Computed values

## Pb3HfO8 [P-421m]
HSE06 results
calculated E_g^dir: 1.43 eV

## theta-alumina
HSE06 results
calculated E_g^dir: 6.88 eV
experiment: Al2O3 (R-3c): band gap 8.8 eV

## In2Al2SbAs3 [C2]
HSE06 results
calculated E_g^dir: 1.27 eV
bandgap calculated with spin–orbit coupling (SOC): 1.15 eV

## ZnSr2O2Se [R3m, #160]
HSE06 results
calculated E_g^dir: 3.36 eV
bandgap calculated with spin–orbit coupling (SOC): 3.22 eV

## Ga10O14S [C2/m]
r2SCAN results
calculated E_g^dir: 0.50 eV
bandgap calculated with spin–orbit coupling (SOC): 0.50 eV

## Au2Sr8Se7 [R-3m, #166], spin-restricted
r²SCAN+rVV10 results
calculated E_g^dir: 1.45 eV

## Bi3O2S2I [I4mm, #107]
HSE06 results
calculated E_g^dir: 1.31 eV

## Sr5Tl4O7 [P2_1/m, #11]
r2SCAN results
calculated E_g^dir: 2.22 eV
bandgap calculated with spin–orbit coupling (SOC): 2.13 eV

## Cd2HgSe2S [Cmc2_1, #36]
r²SCAN+rVV10 results
calculated E_g^dir: 0.66 eV

## Cs2SiAsP [C2/m, #12]
HSE06 results
calculated E_g^dir: 2.31 eV
bandgap calculated with spin–orbit coupling (SOC): 1.88 eV

## Al6Sr4O12Te sodalite
HSE06 results
calculated E_g^dir: 3.76 eV
bandgap calculated with spin–orbit coupling (SOC): 3.56 eV

## Be3SrO4 [P-62c, #190]
HSE06 results
calculated E_g^dir: 5.72 eV

## YIrO4 [P21/c]
HSE06 results
calculated E_g^dir: 1.30 eV

## indium phosphate [Pnma, #62]
HSE06 results
calculated E_g^dir: 5.05 eV

## Zr2Cu3LiO6 [C2/m, #12]
HSE06 results
calculated E_g^dir: 3.60 eV

## Lu2HfS5 [Cmcm]
HSE06 results
calculated E_g^dir: 2.93 eV
bandgap calculated with spin–orbit coupling (SOC): 2.71 eV

## Sr3CaZrO6 [R-3c]
HSE06 results
calculated E_g^dir: 5.40 eV
bandgap calculated with spin–orbit coupling (SOC): 5.29 eV

## V3(PO4)2 [P4332]
HSE06 results
calculated E_g^dir: 3.81 eV
mass density: 4.23 g/cm3
E_hull (compound itself excluded from the hull): 50 meV per atom

## SbO2(OH)·H2O [Pc, #7]
HSE06 results
calculated E_g^dir: 4.44 eV

## Ni3Cd4O10 [P2_1/c, #14]
HSE06 results
calculated E_g^dir: 2.05 eV

## AlLaSrGeO6 [P4/nmm, #129]
HSE06 results
calculated E_g^dir: 5.16 eV
bandgap calculated with spin–orbit coupling (SOC): 5.15 eV

## strontium fluoroberyllate [P2_1/c, #14]
HSE06 results
calculated E_g^dir: 10.06 eV

## ZrSe3 [P21/m]
r²SCAN+rVV10 results
calculated E_g^dir: 0.91 eV

## δ-gallium oxide
HSE06 results
calculated E_g^dir: 4.45 eV
mass density: 6.27 g/cm3
E_hull (compound itself excluded from the hull): 40 meV per atom
experiment: Ga2O3 (α (corundum type), R-3c): density 6.4762 g/cm³ (297 K, X-ray density); Ga2O3 (β, C2/m): smallest direct gap 4.9 eV (ARPES)